| Crystal | Symmetry | Case | Theory | Remark | Volume [Å³ per atom] | expt. |
|---|---|---|---|---|---|---|
| Na2GeBr2Cl2 | Cmmm, no. 65 | +2% uniaxial strain along [010] | PBEsol | - | 26.8 | - |
| chalcopyrite AgAlTe2 | - | at 4 GPa | HSE06 | - | 28.6 | AgAlTe2 (I-42d) at ambient pressure: volume 29.31 Å³/atom (diffraction) |
| Al3AsSb2 | P3m1, no. 156 | -0.8% biaxial strain in the (0001) plane | MS0 | - | 27.2 | - |
| Mo3Cu | Pm-3n | - | MACE-MPA-0 (machine-learned potential) | - | 15.1 | - |
| YTaN2O | Pmc2_1, no. 26 | - | r2SCAN | - | 12.6 | - |
| Sr2SnF8 | C2/m | - | r2SCAN | - | 15.8 | - |
| Hf2CuGe | P4/mmm, no. 123 | - | r2SCAN | - | 17.3 | - |
| TaCo | Cmcm, no. 63 | - | r2SCAN | - | 14.1 | - |
| Cs2AcLaSe4 | P2/m, no. 10 | - | TM | - | 36.7 | - |
| Ti3MoCN3 | Pmm2, no. 25 | - | PBEsol | - | 9.6 | - |
| VAsO5 | P4/nmm, no. 129 | - | r2SCAN+D3(BJ) | - | 12.3 | VAsO5 (P21/c): volume 11.92 Å³/atom (298 K, diffraction) |
| SrSnSeO6 | P312, no. 149 | - | PBEsol | - | 13.7 | - |
| PtAu | P4/nmm | - | PBEsol | - | 16.0 | - |
| BeTe | F-43m | - | r2SCAN+D3(BJ) | - | 22.2 | - |
| YPd2Ge2 | I4/mmm, no. 139 | - | vdW-DF-C09 | - | 18.1 | - |
| AlGaN2 | R3m, no. 160 | - | PBEsol | - | 10.9 | - |
| Cs2CaCd2Te4 | C2/m, no. 12 | - | SOGGA11 | - | 46.7 | - |
| ZnSb | P-1, no. 2 | - | PBEsol | - | 25.1 | ZnSb (Pbca): volume 24.41 Å³/atom (diffraction) |
| CaAg2Ge2 | I4/mmm, no. 139 | - | LAK | - | 21.7 | volume 20.49 Å³/atom (diffraction) |
| W2MoSi2C5 | P3m1, no. 156 | - | HSE12 | - | 11.6 | - |
| MgMn6Se5Te2 | R3m, no. 160 | - | r2SCAN | not the ground state | 27.8 | - |
| HfSnO4 | Cmmm, no. 65 | at 7.5 GPa | LDA | - | 11.6 | - |
| ZrRh | Pnma | - | PBEsol | - | 17.6 | volume 19.66 Å³/atom (diffraction) |
| In2GaP3 | P3m1, no. 156 | -1.5% biaxial strain in the (0001) plane | PBEsol+D3(BJ) | - | 22.6 | - |
| Ag4Se3S | Pm, no. 6 | - | r2SCAN-L | - | 21.8 | - |
| CsCd4As3 | P4/mmm, no. 123 | - | MS0 | - | 28.0 | volume 27.29 Å³/atom (200 K, diffraction) |
| CaAlGaPo4 | I222, no. 23 | - | HSE06 | - | 34.1 | - |
| chalcopyrite-type ZnSnP2 | - | at 3 GPa | PBEsol | - | 21.4 | - |
| Be2CuGaSe4 | I-42m | - | revTPSS | - | 19.4 | - |
| AuCNS | Pnnm, no. 58 | - | HSE06 | - | 21.9 | - |
| W5Fe | P4/mmm, no. 123 | - | HSE06 | - | 15.3 | - |
| K2CdGeSe4 | I-4, no. 82 | - | rev-vdW-DF2 | - | 30.4 | - |